Calculated properties

Crystal  Symmetry  Theory  V/N [Å³ per atom]  experimental value
RuSc3C4  Immm  DFT-PBEsol  11.2  volume 11.51 Å³/atom (293 K, diffraction)
SrLaAlTiO6  I-4  DFT (r2SCAN)  11.4  -
Al8Hg6PbTe20  I-4  r2SCAN+rVV10  32.8  -
Ga3La2  Cmcm  DFT (r2SCAN)  25.6  -
Ni14ScSi  P4/mmm  DFT (r2SCAN)  11.0  -
TlRh2As2  Amm2  DFT (r2SCAN)  22.7  -
Al2PtRh2Ta3Sb  I-4m2  r2SCANh  18.4  -
TcHg7Mg7LiSe8S8  Pm  r2SCANh  25.4  -